Calculated properties

Task: estimate the DFT-r2SCAN result for a (1 0 1)-oriented surface of Tb6Ni2Ga intermetallic [Immm, #71] (without spin polarization).
Answer: E_surf 1.1 J/m^2

Q: What does G₀W₀@r2SCAN give for NaBiO2 [C2/c]?
A: The computed G₀W₀ gap is 2.40 eV.

Task: estimate the G0W0 with spin-orbit coupling result for Al2SiSe [I-42d, #122].
Answer: computed bandgap energy 2.0 eV

Q: What does DFT-r2SCAN give for nickel zinc germanide (Ni15ZnGe4) [P4/mmm, #123] (remark: the magnetic order is undecided)?
A: The largest atomic magnetic moment is 0.53 Bohr magnetons, the μ0M is 0.14 T, the absolute value of the spin polarization at EF is 66 % and the E(lowest non-FM order) − E(FM) is 1 meV per magnetic atom.

Q: What does r2SCAN+rVV10 give for 2H-niobium(IV) selenide [P63/mmc, #194] (without spin polarization)?
A: The V/N is 22 Å³ per atom.
When NbSe2 (P63/mmc) is measured, the volume is 21.44 Å³/atom (diffraction).

Q: What does DFT-r2SCAN give for zircon-type gadolinium orthovanadate?
A: The largest atomic magnetic moment is 6.88 Bohr magnetons, the μ0M is 0.00 T and the E(lowest non-FM order) − E(FM) is -1 meV per magnetic atom.

Q: What does DFT-r2SCAN give for a (1 0 0)-oriented surface of rhodium aluminum germanide (RhAlGe) [P21/m, #11]?
A: The E_surf is 0.7 J/m^2.

Q: What does r2SCAN+U give for the (10-10) surface of CaCoOTe [P63mc]?
A: The E_surf is 0.4 J/m^2.

Q: What does r2SCAN+D4 give for Ge3As2Te6 [R-3m, #166]?
A: The elastic shear modulus is 27 GPa and the elastic modulus (E) is 66 GPa.

Task: estimate the DD-r2SCANH with spin-orbit coupling result for silver aluminium telluride [I-42d, #122].
Answer: computed bandgap energy 2.2 eV
In experiments on AgAlTe2 (I-42d), the band gap is 2.27 eV (chalcopyrite, 300 K).

Task: estimate the r2SCAN+rVV10 result for a (1 1 -1)-oriented surface of CuCrAs2Se6 [C2, #5] (remark: perhaps lowered by a distortion).
Answer: E_surf 0.4 J/m^2

Task: estimate the DFT-r2SCAN result for a neutral Cu-site vacancy in chalcopyrite copper aluminum sulfide (Cu-rich).
Answer: E_f 0.7 eV

Q: What does DD-RSH-CAM with spin-orbit coupling give for titanium tin oxide (Ti2SnO6) [P-31m, #162]?
A: The computed lowest direct band-to-band transition energy minus band gap in DD-RSH-CAM is 0.47 eV.

Task: estimate the DFT-r2SCAN result for scandium tantalum carbide (ScTa4C4) [I4/m, #87].
Answer: heat of formation -0.8 eV atom⁻¹

Q: What does r2SCAN+rVV10 give for nickel zirconium telluride (Ni2ZrTe3) [P21/m, #11]?
A: The elastic shear modulus is 16 GPa and the elastic modulus (E) is 42 GPa.

Task: estimate the r2SCAN+U result for sodium chromium oxide (Na4CrO5) [I4, #79].
Answer: V/N 12 Å³ per atom

Q: What does DFT-r2SCAN give for Zr18B36C [Cmmm] (no spin)?
A: The heat of formation is -1.0 eV atom⁻¹.

Q: What does DFT-r2SCAN give for a (1 0 0)-oriented surface of ordoñezite (zinc antimonate) (remark: with the H2O split)?
A: The E_ads (H2O, metal/metalloid ion site) is -1.67 eV and the H2O adsorption energy minus NH3 adsorption energy on a metal/metalloid cation is 0.10 eV.

Task: estimate the DFT-r2SCAN result for indium gallium selenide (InGaSe3) [P61, #169].
Answer: ρ 5.12 g/cm^3, energy relative to competing phases -12 meV per atom and cohesive energy (E_coh) 3.27 eV atom⁻¹

Q: What does DFT-r2SCAN give for a (0 0 1)-oriented surface of hafnium zirconium nitride (HfZr2N4) [Cmcm, #63]?
A: The ionization potential (IP) is 5.5 eV.

Q: What does the study of doping limits (r2SCAN, against HSE06's band edges) give for zinc beryllium sulfide (Zn3BeS4) [R3m, #160]?
A: The upper limit of the Fermi level under n-type doping, measured down from the CBM is 0.94 eV, the p-type pinning level E_pin − E_VBM is -0.28 eV and the larger of the doping-limit offsets EC − E_lim(n) and E_lim(p) − EV is 0.94 eV.

Task: estimate the DFT-r2SCAN result for a (0 1 0)-oriented surface of Mg2GeSiN4 [Pmn21, #31].
Answer: E_surf 1.5 J/m^2

Q: What does r2SCAN+rVV10 give for CaGeSe2 [Pnma, #62]?
A: The bulk modulus B0 is 25 GPa.

Q: What does r2SCAN, harmonic give for lanthanum gold antimonide (La3Au3Sb4) [I-43d, #220]?
A: The lowest zone-center optical phonon frequency from r2SCAN (imaginary modes shown as negative) is 49 1/cm, the highest optical phonon frequency at the Gamma point calculated with r2SCAN without LO/TO splitting is 148 1/cm, the lowest wavenumber of the cell-doubling phonons calculated with r2SCAN (negative if imaginary) is 39 1/cm, the largest imaginary phonon frequency (r2SCAN, given as negative, 0 if none) is 0 1/cm, the max. phonon freq. (r2SCAN) is 151 1/cm and the first moment of the normalized r2SCAN phonon density of states is 98 1/cm.